Cu2AsO4 (space group P-1, triclinic) was studied in r2SCAN+U, where its calculated bandgap energy equals 0.78 eV.

BaPd3Hf4O12 (space group Im-3, cubic) was studied in HSE06, where its calculated bandgap energy equals 2.85 eV.

SnO2 (tin(IV) oxide) (space group Pbca, orthorhombic) was studied in HSE06+D3, where its calculated bandgap energy equals 2.81 eV. When SnO2 (P42/mnm) is measured, the band gap is 3.6 eV (n-type).

Within HSE06 with spin-orbit coupling, PbTe (lead monotelluride) (space group Cmcm, orthorhombic) is found to have a calculated bandgap energy of 0.22 eV. In experiments on PbTe (rock salt, Fm-3m), the band gap is 0.19 eV (4 K, earlier experiment).

Hf2Nb5Te2 (space group I4/mmm, tetragonal) was studied in r2SCAN+rVV10, where its calculated bandgap energy equals 0.00 eV.

CuIn2PS2 (space group I-4m2) was studied in HSE06, where its calculated bandgap energy equals 0.98 eV.

Within DD-RSH-CAM with spin-orbit coupling, LiSi2As3 (space group Cmc2_1, orthorhombic) is found to have a calculated bandgap energy of 1.71 eV.

Within HSE06, MgHg2CdSe4 (space group I-42m, tetragonal) is found to have a calculated bandgap energy of 1.13 eV.

Within GGA-PBEsol, MgSi7C7 (space group P3m1, trigonal) is found to have a calculated bandgap energy of 0.36 eV.

Within HSE06, ZrMo2O8 (space group P-3m1) is found to have a calculated bandgap energy of 4.62 eV.

CaB2O4 (space group P63) was studied in r²SCAN, where its calculated bandgap energy equals 6.53 eV.

Within HSE06, MgBe2S3 (space group P3m1, trigonal) is found to have a calculated bandgap energy of 3.87 eV.

CdSb2Te4 (space group R-3m, rhombohedral) was studied in HSE06, where its calculated bandgap energy equals 0.53 eV.

Within HSE06, Cs2Pd3Te4 (space group Fmmm, orthorhombic) is found to have a calculated bandgap energy of 1.28 eV.

Within HSE06, TiWMo2O8 (space group Cmc21) is found to have a calculated bandgap energy of 1.94 eV.

Within HSE06, Ge3P5 (space group C2/m, monoclinic) is found to have a calculated bandgap energy of 1.21 eV.

ScHS (space group P2_13, cubic) was studied in HSE06, where its calculated bandgap energy equals 3.34 eV.

Within r²SCAN, MgCoGa2 (space group I4/mmm, tetragonal) is found to have a calculated bandgap energy of 0.00 eV.

La2Nb3O9 (space group Imma, orthorhombic) was studied in GGA-PBEsol, where its calculated bandgap energy equals 0.00 eV.

CuCd2GaTe4 (space group I-4) was studied in HSE06, where its calculated bandgap energy equals 1.32 eV.

KAl3SnP4 (space group P3m1, trigonal) was studied in HSE06, where its calculated bandgap energy equals 1.71 eV.

Na2ZnNb4O8 (space group R-3m) was studied in HSE06, where its calculated bandgap energy equals 1.74 eV.

Sc4Ru3In (space group P4/mmm, tetragonal) was studied in r²SCAN, where its calculated bandgap energy equals 0.00 eV.

Ni10Si3O16 (space group R-3m, rhombohedral) was studied in HSE06, where its calculated bandgap energy equals 4.45 eV.

Li4BaSe3 (space group R-3m) was studied in HSE06, where its calculated bandgap energy equals 3.22 eV.

β-chromium orthophosphate (space group Cmcm, orthorhombic) was studied in r2SCAN+U, where its calculated bandgap energy equals 2.48 eV.

CrRhF6 (space group R32) was studied in r2SCAN+U, where its calculated bandgap energy equals 1.83 eV.

Within DD-RSH-CAM, MgSi3C2N2 (space group Pmn2_1, orthorhombic) is found to have a calculated bandgap energy of 4.17 eV.

Within r²SCAN, LiHg2AlPo4 (space group I-4, tetragonal) (remark: without spin-orbit coupling) is found to have a calculated bandgap energy of 0.21 eV.

Within DD-r2SCANH with spin-orbit coupling, HgCd(CO3)2 (space group R-3) is found to have a calculated bandgap energy of 4.75 eV.

Ag2CdSnO4 (space group C2/m, monoclinic) was studied in TASK, where its calculated bandgap energy equals 1.28 eV.

CaSn3S4 (space group R-3m, rhombohedral) was studied in r²SCAN, where its calculated bandgap energy equals 0.36 eV.